Simulation summary

| formula | symmetry | case | theory | remark | mean atomic volume [Å³ per atom] | experiment |
|---|---|---|---|---|---|---|
| CuGaTe2 (copper gallium telluride) | Pm, monoclinic | +0.8% biaxial strain in the (001) plane | rev-vdW-DF2 | - | 26 | - |
| Sn4CGe3 | P3m1, trigonal | - | DFT-r2SCAN | - | 25 | - |
| Sc2Ni2Zn intermetallic | Immm, orthorhombic | -0.75% biaxial strain in the (010) plane | DFT-r2SCAN | - | 16 | - |
| Al8N4AsP3 | Cm, monoclinic | +1.5% uniaxial strain along [010] | PET-OMAD-S (machine-learned potential) | - | 15 | - |
| Ga4AlBN6 | R3, rhombohedral | - | DFT-PBEsol | - | 10 | - |
| IrAuCd2In2 intermetallic | P4/mmm, tetragonal | - | MACE-MPA-0 (machine-learned potential) | - | 23 | - |
| BaAg2SiS3Se | Cmm2, orthorhombic | - | DFT-r2SCAN | - | 24 | - |
| orthorhombic Cr2B | - | +2.4% biaxial strain in the (001) plane | SevenNet-l3i5 (machine-learned potential) | - | 10 | unstrained Cr2B (I4/mcm): volume 9.67 Å³/atom (diffraction) |
| Y5SiSe4 | I4/m, tetragonal | - | DFT-r2SCAN | - | 24 | - |
| CsRbPdC2 (cesium rubidium palladium carbide) | P3m1, trigonal | - | DFT-PBEsol | - | 27 | - |
| GaB5P6 | P3m1 | +1.5% biaxial strain in the (10-10) plane | SevenNet-l3i5 (machine-learned potential) | - | 13 | - |
| Ba3Zn2Pb2Ge2 (barium zinc lead germanide) | Cm, monoclinic | - | MACE-MPA-0 (machine-learned potential) | - | 32 | - |
| Ag2CuAl2 intermetallic | I4mm, tetragonal | - | vdW-DF3-opt1 | - | 15 | - |
| Li2Ba2BiSb (lithium barium bismuth antimonide) | Imma, orthorhombic | -2% biaxial strain in the (001) plane | MACE-MPA-0 (machine-learned potential) | - | 31 | - |
| Sc3SbSTe5 | R3m | - | r²SCAN+D3(BJ) | - | 29 | - |
| PbBi2S4 (lead bismuth sulfide) | R-3m, rhombohedral | -1% biaxial strain in the (0001) plane | rev-vdW-DF2 | - | 26 | unstrained PbBi2S4 (Pnma): volume 25.19 Å³/atom (diffraction) |
| hexagonal WC | - | - | HISS | - | 10 | volume 10.32 Å³/atom (diffraction) |
| In6AlSb7 (indium aluminum antimonide) | R3m, rhombohedral | -1.5% uniaxial strain along [1-100] | SevenNet-0 (machine-learned potential) | - | 35 | - |
| TaCoNiAl | F-43m | - | DFT-r2SCAN | doubtful: a missing or small moment may come from starting with too little spin, or none | 13 | - |
| LaCuSb (lanthanum copper antimonide) | P63/mmc, hexagonal | - | PET-MAD-S 1.6 (machine-learned potential) | - | 25 | - |
| Ba2NbMoO6 | Fm-3m | at 10 GPa | PET-OMat-S (machine-learned potential) | not the ground state | 14 | - |
| Ni2Al3 intermetallic | I4/mmm, tetragonal | -1.2% uniaxial strain along [100] | DFT-r2SCAN | - | 12 | - |
| Fe7Ga3 intermetallic | C2/m, monoclinic | - | MACE-MPA-0 (machine-learned potential) | - | 12 | - |
| layered perovskite Sr2RuO4 | - | at 15 GPa | DFT-r2SCAN | - | 13 | Sr2RuO4 (I4/mmm) at ambient pressure: volume 13.60 Å³/atom (diffraction) |